DFT results

MnAu2Ag (I-4m2) was studied in SevenNet-l3i5 (machine-learned potential), where its lowest ω_opt(Γ) (< 0 if imaginary) equals 60.83 1/cm. Within LAK, a neutral Bi interstitial in Ca2BiSbO6 (R3) (40-atom cell) is found to have a calculated widest DOS gap near the Fermi level EF of 1.195 eV and a calculated HOMO-LUMO gap of 0.000 eV. WPd4Au (Pmmm) was studied in r²SCAN, where its unit-cell parameter a equals 2.795 Å, its unit-cell edge length b equals 3.971 Å and its lattice constant c equals 8.267 Å. Bi substituting for Hf (site 1 of 2) in Hf3ZrN4 (P63/mmc) (5.56% Bi) was studied in PBEsol, where its near-Fermi-level density of states (DOS, window half-width ≈ 0.4 eV) equals 0.252 states/eV per atom. Within WC, BaAuBiSe3(010) surface (P21/m) (4.2 Å film) (remark: doubtful: it includes the strain energy of another functional's geometry) is found to have a specific surface energy of 0.51 J/m². Within WC, ScSeS(001) surface (C2/m) (20.2 Å film) is found to have an ionization potential of 5.02 eV. A neutral O interstitial in CsAgO (I4/mmm) (36-atom cell) was studied in r²SCAN, where its calculated widest DOS gap near the Fermi level EF equals 1.261 eV and its calculated HOMO-LUMO gap equals 0.705 eV. Within PET-MAD-S 1.6 (machine-learned potential), LaY5P6 (C2/m) is found to have a polycrystalline shear modulus in the Voigt-Reuss-Hill approximation of 55.77 GPa, an E_Hill of 135.5 GPa, a highest Γ-point phonon frequency of the simulation cell of 299.8 1/cm, a νH of 0.215, an aggregate compressional wave velocity VP of 5.857 km s⁻¹ and an isotropic aggregate VS of 3.530 km s⁻¹. RbTl2F7(100) surface (Cmmm) (6.9 Å film) was studied in N12, where its EA equals 5.96 eV. Within PBEsol, a neutral vacancy on the Ta sublattice (6-fold site) in Ba2Ta5O9 (P4/mmm) (32-atom cell) is found to have a near-Fermi-level density of states (DOS, window half-width ≈ 0.4 eV) of 0.149 states/eV per atom. Within r²SCAN, Se substituting for Te in HgGaSbTe (R3m) (6.25% Se) is found to have a unit-cell parameter a of 4.445 Å, a lattice constant c of 22.28 Å, a ⟨dNN⟩ (dopant site, 4-fold coordination) of 2.678 Å and a relative change in mean atomic volume of -0.493 %. Within PBEsol, a neutral Fe-on-Sn antisite in tetragonal Heusler FeRh2Sn (32-atom cell) is found to have a near-Fermi-level density of states (DOS, window half-width ≈ 0.4 eV) of 0.779 states/eV per atom, a spin polarization near the Fermi level of -49.67 %, a net μ_spin per cell of 34.23 μB and a largest single-site spin moment (m_max) of 3.135 μB. A neutral P interstitial in TaNb5AsP5 (P1) (48-atom cell) was studied in HSE06, where its calculated HOMO-LUMO gap equals 0.000 eV. The (11-20) surface of CoCuSnBi (P3m1) (4.1 Å film) was studied in PBEsol, where its specific surface energy equals 0.92 J/m². Within r2SCAN+rVV10, Y4AgZn(101) surface (P4/mmm) (10.2 Å film) is found to have a near-Fermi-level density of states (DOS, window half-width ≈ 0.2 eV) of 1.332 states/eV per atom. Experiment gives Cd5ZnO6 (alloy, Fm-3m) a band gap of 1.09 eV (film, ARPES). Cd5ZnO6(010) surface (C2/m) (4.9 Å film) was studied in HISS, where its calculated bandgap energy equals 0.69 eV. Within PET-OMAD-S (machine-learned potential), MgPb7Se4S4 (Cm) is found to have an enthalpy of formation of -0.62 eV per atom. Within r2SCAN+SOC, Hf2TaRu (P4/mmm) is found to have a near-Fermi-level density of states (DOS, window half-width ≈ 0.2 eV) of 0.856 states/eV per atom and a mean carrier speed at the Fermi energy of 4.315 10⁵ m/s. In the lab, CuGe2P3 (E1, F-43m) shows an optical gap of 0.9 eV (powder, 300 K, diffuse reflection). CuGe2P3 (Imm2) was studied in HSE06 (remark: doubtful), where its calculated direct gap Eg,dir equals 0.612 eV. MoCo8(101) surface (I4/mmm) (12.7 Å film) was studied in r²SCAN (remark: doubtful), where its near-Fermi-level density of states (DOS, window half-width ≈ 0.2 eV) equals 0.976 states/eV per atom, its spin polarization near the Fermi level equals -26.53 % and its largest single-site spin moment (m_max) equals 1.955 μB. ordered Ge0.75Si0.25(010) surface (Pmc21) (6.9 Å film, hydrogen-capped) was studied in HSE06, where its calculated bandgap energy equals 1.72 eV. Within TM, InAlNSb(11-20) surface (P3m1) (7.8 Å film) is found to have a calculated bandgap energy of 0.15 eV. AgCuAl2Se4 (I-42m) was studied in r²SCAN, where its enthalpy of formation equals -0.71 eV per atom. Within vdW-DF2, Ti substituting for vanadium in scheelite LuVO4 (1 in 4) is found to have a net μ_spin per cell of 1 μB and a largest single-site spin moment (m_max) of 0.126 μB. Within rVV10, Cl substituting for S (site 3 of 7) in ordered Hf0.5Zr0.5S1.75Te0.25 (Pm) (1 in 14) is found to have a substitution energy E_sub of -0.15 eV. Within PBEsol, Rh substituting for Ti in TiCoSi (P31m) (1 in 9) is found to have a near-Fermi-level density of states (DOS, window half-width ≈ 0.4 eV) of 0.715 states/eV per atom. The (110) surface of TiIrZn2 (F-43m) (12.9 Å film) was studied in optB88-vdW (remark: doubtful: it includes the strain energy of another functional's geometry), where its specific surface energy equals 1.59 J/m². Sn substituting for Al in RuNiGaAl (Pmmm) (12.5% Sn) was studied in PBEsol, where its near-Fermi-level density of states (DOS, window half-width ≈ 0.4 eV) equals 0.372 states/eV per atom. Within r²SCAN, a neutral H vacancy in RbAlSbH (R3m) (32-atom cell) is found to have a net μ_spin per cell of 1 μB and a largest single-site spin moment (m_max) of 0.213 μB. Within LDA, a two-dimensional crystal of 2H-VS2 (4 layers) is found to have a magnetization M of 0.00 μB/atom. Within HSE06, CsTaAs2O8 (C2/m) (remark: doubtful: two programs disagree under PBEsol) is found to have an effective mass of electrons of 1.05 m₀. P substituting for S in Ca2BiS (R-3m) (1 in 7) was studied in HSE06, where its substitution energy E_sub equals 1.10 eV.